MACE-MPA-0 (machine-learned potential) run on AuSc2NaO4 (space group No. 12), -2.4% uniaxial strain along [100] finished: atomic volume = 14.2 A^3/atom
PBE run on 4H-Si (space group No. 194) finished: atomic volume = 20.4 A^3/atom [experimental value: Si (Fd-3m): volume 20.02 Å³/atom (298 K, diffraction)]
PBEsol run on MgGeN2 (space group P3m1), +2% biaxial strain in the (0001) plane finished: atomic volume = 12.3 A^3/atom
MACE-MPA-0 (machine-learned potential) run on ZnMg2 (space group No. 155) finished: atomic volume = 20.0 A^3/atom
PBE run on YLaN2 (space group No. 12) finished: atomic volume = 16.7 A^3/atom
PET-OMat-S (machine-learned potential) run on TiTaWSi6 (space group P2), -1.5% uniaxial strain along [001] finished: atomic volume = 14.0 A^3/atom
PBE+D3(BJ) run on cinnabar-type HgSe finished: atomic volume = 25.9 A^3/atom [experimental value: HgSe (F-43m): volume 28.07 Å³/atom (diffraction)]
PET-OMat-S (machine-learned potential) run on ordered Mg0.5Cd0.5 (space group No. 51) finished: atomic volume = 21.6 A^3/atom [experimental value: volume 21.31 Å³/atom (diffraction)]
SevenNet-0 (machine-learned potential) run on MnRbSb (space group No. 129), +1.5% biaxial strain in the (001) plane finished: atomic volume = 34.0 A^3/atom [experimental value: unstrained MnRbSb (P4/nmm): volume 31.60 Å³/atom (diffraction)]
LDA run on ordered Cd0.5Zn0.5S (space group No. 156) finished: atomic volume = 21.4 A^3/atom
MACE-MPA-0 (machine-learned potential) run on TiRuO3 (space group R3c), -2% biaxial strain in the (0001) plane finished: atomic volume = 10.3 A^3/atom
RPBE run on LaFe2Si2 (space group I4/mmm) finished: atomic volume = 16.6 A^3/atom
r2SCAN run on cubic perovskite NbSrO3 (space group No. 221), -0.5% biaxial strain in the (001) plane finished: atomic volume = 13.1 A^3/atom [experimental value: unstrained NbSrO3 (Pnma): volume 13.07 Å³/atom (diffraction)]
PBEsol run on BiAgCs2Br6 (space group No. 225), -0.75% uniaxial strain along [111] finished: atomic volume = 34.9 A^3/atom
PBE run on TaZrC (space group No. 156) finished: atomic volume = 15.4 A^3/atom
rev-vdW-DF2 run on Sn3Si3C4Ge2 (space group P3m1), -0.5% uniaxial strain along [1-100] finished: atomic volume = 16.8 A^3/atom
PBE+D3(BJ) run on W3MoS8 (space group P-6m2) finished: atomic volume = 17.4 A^3/atom
MACE-MPA-0 (machine-learned potential) run on tetragonal BaNi2As2 (space group I4/mmm) finished: atomic volume = 20.2 A^3/atom
PBE run on Ni2Ir2SiGe3 (space group No. 6), at 8 GPa finished: atomic volume = 14.0 A^3/atom
r2SCAN run on ordered W0.5Mo0.5O3 (space group No. 74) finished: atomic volume = 14.1 A^3/atom
PBE run on CsCl-type TlI finished: atomic volume = 39.4 A^3/atom [experimental value: volume 36.99 Å³/atom (diffraction)]
PBEsol run on Pb3RhLa (space group No. 107) finished: atomic volume = 26.9 A^3/atom
PBE run on HfWTiO6 (space group Imm2) finished: atomic volume = 10.2 A^3/atom
PET-OMat-S (machine-learned potential) run on CdZn5S6 (space group P3m1) finished: atomic volume = 21.1 A^3/atom